Simulation summary

Compound	Symmetry	Case	Method	Remark	Result	experiment
PtFe3	I4/mmm	(100)-oriented surface, film thickness 5.5 Å	HISS	doubtful: the run may have ended in a false, metastable or unconverged electronic or spin state	net spin moment 2.56 Bohr magnetons per atom	-
LaAu2GaSn	P4/nmm	(100) surface, 9.1 Å film	DFT-HSE06	doubtful: it includes the strain energy of another functional's geometry	surface energy per unit area 1.03 J m⁻²	-
Zn6MgO7	R3m	neutral point defect v_Zn (site 3 of 6), 42-atom simulation cell, with respect to the elemental phases	DFT-r2SCAN	-	defect formation enthalpy ΔH_f 6.16 eV	-
K2Cu3Se4O12	P-1	neutral Se vacancy (site 1 of 2), 42-atom cell, from the pure elements	DFT-PBEsol	doubtful	defect formation enthalpy ΔH_f 3.97 eV	-
AlGaB2P4	Cm	neutral point defect P_Ga, 32-atom simulation cell, with respect to the elemental phases	DFT-PBEsol	-	defect formation enthalpy ΔH_f 1.71 eV	-
CoRhCaP2	I-4m2	(100)-oriented surface, film thickness 3.9 Å	optPBE-vdW	-	E_vac − E_F 4.10 eV	-
V7Ta6	R-3m	(10-11)-oriented surface, film thickness 8.5 Å	PET-OMat-S (machine-learned potential)	-	surface energy per unit area 2.55 J m⁻²	-
Al6GaAs6Sb	Cm	neutral point defect v_As (site 3 of 6), 42-atom simulation cell, with respect to the elemental phases	DFT-r2SCAN	-	defect formation enthalpy ΔH_f 4.52 eV	-
Sn2Ti3N5	C2/m	-	DFT-PBEsol	-	mean atomic volume 11.9 Å³/atom	-
silver tetrathioarsenate	I-42m	-	DFT-HSE06	-	mean atomic volume 23.1 Å³/atom	Ag3AsS4 (Pmn21): volume 22.33 Å³/atom (diffraction)
CdMn2Br6	P-31m	sheet, 2 layers	BEEF-vdW	-	net spin moment 1.11 Bohr magnetons per atom	-
Ni8W	I4/mmm	(001)-oriented surface, film thickness 3.5 Å	DFT-r2SCAN	-	mean NN distance 2.394 Å; slab thickness d between the centres of the outermost atoms 1.764 Å; shortest interatomic distance 2.370 Å	-
Sc4AgIn2Ga	R-3m	(10-10) surface, 5.6 Å film	DFT-PBEsol	-	DOS within ~0.2 eV of E_F 1.208 states/eV per atom	-
Po2Bi2S	R-3m	-	PET-MAD-S 1.6+D3(BJ) (machine-learned potential)	-	elastic constant C44 26.89 GPa; polycrystalline Poisson's ratio ν (Hill average) 0.283	-
Al2SrAs2	P63/mmc	(11-20)-oriented surface, film thickness 4.0 Å	DFT-PBEsol	-	ionization potential (IP) 3.56 eV	-
Zr4TaC4	I4/m	(100) surface, 3.6 Å film	DFT-HSE06	-	DOS within ~0.2 eV of E_F 0.576 states/eV per atom	-